First-principles data

| formula | symmetry | system | functional | remark | result | expt. |
|---|---|---|---|---|---|---|
| AuCr2FeO4 | C2/m, no. 12 | - | r2SCAN | - | density of states within about 0.2 eV of the Fermi level 0.281 states/eV per atom; spin polarisation near the Fermi level 37.34 %; largest spin moment on one atom 3.177 μB | - |
| BeTe2 | Pa-3, no. 205 | - | PBE | - | density 6.294 g/cm³; mean distance to the nearest neighbour 2.711 Å; lattice constant a 6.533 Å; mean distance from the Be site to its 6 nearest neighbours 2.711 Å | - |
| gamma-gallium(II) selenide | - | - | HSE06 | - | calculated band gap 1.54 eV | band gap = 2.0 eV |
| LuIn2GaO6 | R3, no. 146 | - | PBE | - | calculated band gap 2.43 eV | - |
| Ag4CuNiSn2 | Pmm2 | - | PW91 | - | density of states within about 0.2 eV of the Fermi level 0.351 states/eV per atom | - |
| ordered AlAs0.875Sb0.125 | Pm, no. 6 | [010] axis strained uniaxially by -1.2% | LDA | - | hole mass (harmonic mean over directions) 0.282 m_e | - |
| AuCl (gold monochloride) | - | freestanding sheet | revPBE+D3(BJ) | - | electron affinity 3.63 eV | - |
| ordered SrZr0.25Ti0.75O3 | Pmmm, no. 47 | (010) in-plane biaxial strain of +0.5% | PBEsol | - | calculated band gap 2.00 eV | - |
| Pb2NbTiO6 | P4/mmm, no. 123 | - | AM05 | - | volume 12.7 Å³/atom | - |
| K2FeO3 | Cmcm | - | PBEsol | - | largest spin moment on one atom 2.600 μB | - |
| K2NiF4-type distrontium titanate | - | (100) in-plane biaxial strain of -0.75% | PBEsol | - | energy relative to the unstrained cell 1.439 meV/atom; mean in-plane stress, positive in tension -2.315 GPa | - |
| SnPbSeTe | P4/mmm | - | PBE | - | lowest optical phonon at the zone centre (negative if imaginary) -81.25 cm⁻¹ | - |
| SiO2 | P6222 | - | BKS (force field) | doubtful | energy relative to the Pna21 structure -61.20 meV/atom | - |
| B3P2Sb | Imm2, no. 44 | - | PET-MAD-S 1.6 (machine-learned potential) | - | elastic Debye temperature 734.8 K | - |
| Sc2AlN3 | C2/m, no. 12 | - | SevenNet-0 (machine-learned potential) | - | lowest optical phonon at the zone centre (negative if imaginary) -142.1 cm⁻¹ | - |
| ordered PtSi0.25Ge0.75 | Pm, no. 6 | - | PET-OMat-S (machine-learned potential) | - | formation energy -0.51 eV/atom | - |
| MgSe (magnesium selenide) | P63mc, no. 186 | in the unit cell of MgS | PBE | - | lowest optical phonon at the zone centre (negative if imaginary) 28.18 cm⁻¹ | - |
| La4Y2O9 | R3 | +1% biaxial strain in the (0001) plane | PBEsol | - | volume 15.2 Å³/atom | - |
| ordered Sn0.1Si0.4Ge0.5 | I-4m2, no. 119 | - | PBE | - | formation energy 0.06 eV/atom | - |
| WS2 | P63/mmc | +2% uniaxial strain along [11-20] | LDA | without LO-TO splitting | highest zone-center phonon frequency 438 cm-1 | unstrained WS2 (P63/mmc): highest zone-centre phonon = 438.3 cm⁻¹ (powder, 300 K, infrared reflectance) |
| YBiTe2 | P3m1, no. 156 | +1.8% [1-100]/[0001] shear strain | PBE+D3(BJ) | - | mean distance to the nearest neighbour 3.043 Å; shortest distance from Te to its first shell of neighbours 2.964 Å; longest distance from Te to its first shell of neighbours 3.355 Å | - |
| Pb2TeS | R-3m | - | PBE | - | elastic constant C33 65.39 GPa; elastic constant C44 39.25 GPa; Poisson's ratio (Hill average) 0.258; longitudinal speed of sound in a polycrystal 3.215 km/s; transverse speed of sound in a polycrystal 1.837 km/s; elastic Debye temperature 193.4 K | - |
| ordered ZrS1.5Se0.5 | P3m1, no. 156 | - | LDA (VWN) | - | calculated band gap 0.00 eV | - |
| La2C3 | I-43d | -0.5% uniaxial strain along [111] | PBE | - | calculated band gap 0.00 eV | unstrained La2C3 (I-43d): band gap = 0 eV (a metal, no gap) |
| YAl3O6 | R3, no. 146 | in the unit cell of InAl3O6 | r2SCAN | doubtful | hole mass (harmonic mean over directions) 1.975 m_e | - |
| delafossite CuScO2 | R-3m | - | WC | - | mean electron effective mass 0.66 m_e | - |
| Sc6Y2CN | Fm-3m, no. 225 | - | r2SCAN | - | formation energy -0.37 eV/atom | - |
| FeNi2 | I4/mmm | +2.4% biaxial strain in the (001) plane | r2SCAN | - | calculated band gap 0.00 eV | - |
| Gd2HfCu9 | R-3m, no. 166 | - | PBE+U | - | formation energy -0.06 eV/atom | - |
| Ga4Al2PAs5 | Cm | +1.5% biaxial strain in the (100) plane | PET-OMat-S (machine-learned potential) | - | energy relative to the unstrained cell 4.637 meV/atom; mean in-plane stress, positive in tension 2.094 GPa | - |
| Nb4ZrCN4 | R3m, no. 160 | P = 7.5 GPa | r2SCAN | - | lattice constant a 3.130 Å; lattice constant c 38.37 Å; density 8.125 g/cm³; mean distance to the nearest neighbour 2.196 Å | - |
| ordered Cs0.75Rb0.25Cl | Cmmm, no. 65 | +2% uniaxial deformation along [010], cell otherwise fixed | PET-OMat-S (machine-learned potential) | - | energy relative to the unstrained cell 1.463 meV/atom; uniaxial stress, positive in tension 0.645 GPa | - |